DFT results

SnRb₂As₂ [Ibam] by PET-OMat-S (machine-learned potential) => volume per atom 38.4 Å³/atom; vs experiment: volume 36.15 Å³/atom (diffraction)
Hf₂CN [P4/nmm] by SevenNet-0 (machine-learned potential) => volume per atom 12.1 Å³/atom
SnTi₃H [Pm3̄m] by r2SCAN meta-GGA => volume per atom 14.4 Å³/atom
SiGe [P63mc], -0.5% biaxial strain in the (10-10) plane by r2SCAN meta-GGA => volume per atom 21.1 Å³/atom
TiGeSi₂O₈ [Immm] by r2SCAN+D3(BJ) => volume per atom 8.8 Å³/atom
c-BP, -1% (110) biaxial strain by GGA-PBEsol => volume per atom 11.4 Å³/atom; vs experiment: unstrained BP (F-43m): volume 11.68 Å³/atom (diffraction)
GaIn₄ScN₆ [C2/m] by PET-OMAD-S (machine-learned potential) => volume per atom 11.9 Å³/atom
AlRbO₂ [I4̄2d] by MACE-MPA-0 (machine-learned potential) => volume per atom 16.1 Å³/atom; vs experiment: AlRbO2 (Fd-3m): volume 15.47 Å³/atom (diffraction)
AgAu₆ [P4/mmm] by r2SCAN+rVV10 => volume per atom 18.5 Å³/atom
SnMoO₄ [P2₁3] by r2SCAN+rVV10 => volume per atom 15.5 Å³/atom
ScBiSb2Se2Te4 [Pm], +1.5% biaxial strain in the (010) plane by PET-MAD-S 1.6+D3(BJ) (machine-learned potential) => volume per atom 31.3 Å³/atom
In₂B₂P₃As [P4̄m2] by OFR2 => volume per atom 18.3 Å³/atom
Zn₂CdS₃ [I4̄m2], +1.5% (001) biaxial strain by DFT-LDA => volume per atom 20.7 Å³/atom
Fe2As2O7 [C2/m] by HSE06 hybrid DFT (remark: doubtful: it relaxed to a cell whose proportions differ from the given one's by over 8%) => volume per atom 12.2 Å³/atom
Au₅Ta [C2/m] by PET-OMAD-S (machine-learned potential) => volume per atom 17.1 Å³/atom
W₂Nb₂CN₃ [Pm] by r2SCAN+D3(BJ)-ATM => volume per atom 10.5 Å³/atom